MgS3TeZn3 (No. 31) | MACE-MPA-0 (machine-learned potential) | bulk modulus B0 57 GPa
β-GaS (P63/mmc) | r2SCAN+D3(BJ) | volume 21 Å^3/atom; vs lab value: volume = 21.57 Å³/atom (diffraction)
Al3AsInP2Sb (No. 38), P = 6 GPa | HISS+SOC | volume 22 Å^3/atom
AsNbTi (No. 129) | r2SCAN | volume 17 Å^3/atom
Cu2In2S3Te (No. 5), [100]–[010] shear strain: +1.2% | M05-2X | calculated band-gap energy 3.6 eV
PbGe7 (I-42m) | HSE06 | enthalpy of formation 0.1 eV atom⁻¹
AlTe (No. 225), uniaxial [001] strain of +1.5%, laterally clamped | LDA | min. optical phonon freq. at Γ (imag. as negative) 117.4 1/cm
Ag2BrCs3 (No. 123) | r2SCAN | volume 43 Å^3/atom
BiIn2O6Sb (No. 146) | PBEsol | density ρ 7.522 g/cm^3 | mean NN distance 2.115 Å | unit cell dimension a 5.854 Å | average distance from Bi to its 6 nearest neighbors 2.415 Å | average distance from Sb to its 6 nearest neighbors 2.356 Å
tiemannite (HgSe), (111)-plane biaxial strain: -2% | SCAN | total energy per atom referenced to zero strain 6.123 meV atom⁻¹ | mean biaxial stress (tension positive) -1.669 GPa
Au2BaHfSSe3 (No. 1) | PBEsol | enthalpy of formation -1.0 eV atom⁻¹
Ga5In3S3Se5 (No. 156), P = 1 GPa | HSE06+D3(BJ) | volume 24 Å^3/atom
orthorhombic PtSi (Pnma), -2% uniaxial strain along [001] | r2SCAN (remark: without LO-TO splitting) | highest Γ-point phonon frequency 417 1/cm
YTiPtPd (F-43m) | r2SCAN | density ρ 9.847 g/cm^3 | mean NN distance 2.885 Å | unit cell dimension a 6.662 Å | ⟨d⟩ from the Ti site to its 8 NNs 2.885 Å
InNSn2 (No. 166) | PBEsol | enthalpy of formation 0.2 eV atom⁻¹
Cu2MgSrZn2 (No. 164) | PBEsol | min. optical phonon freq. at Γ (imag. as negative) 83.73 1/cm
Au4Sc (No. 87), +1.6% strain applied along the [110] axis | PBEsol | min. optical phonon freq. at Γ (imag. as negative) 76.49 1/cm
YInS2 (R3m) | r2SCAN | volume 26 Å^3/atom
Al3Ga2P3Sb2 (No. 160) | PBEsol | enthalpy of formation -0.3 eV atom⁻¹
W5Ru3 (P4/mmm) | r2SCAN+SOC | electronic density of states near the Fermi level (within about 0.2 eV) 1.232 states/eV per atom
alpha-N2SZr2, -2.4% strain applied along the [0001] axis | MACE-MPA-0+D3(BJ) (machine-learned potential) | total energy per atom referenced to zero strain 6.286 meV atom⁻¹ | σ (uniaxial, tension positive) -5.692 GPa
AgAs2Bi2Hg (No. 6) | AM05 | volume 24 Å^3/atom
Au2InSb (No. 6) | MACE-MPA-0 (machine-learned potential) (remark: without LO-TO splitting) | highest Γ-point phonon frequency 125 1/cm
Mg4TeS3 (Cm) | PBEsol | volume 25 Å^3/atom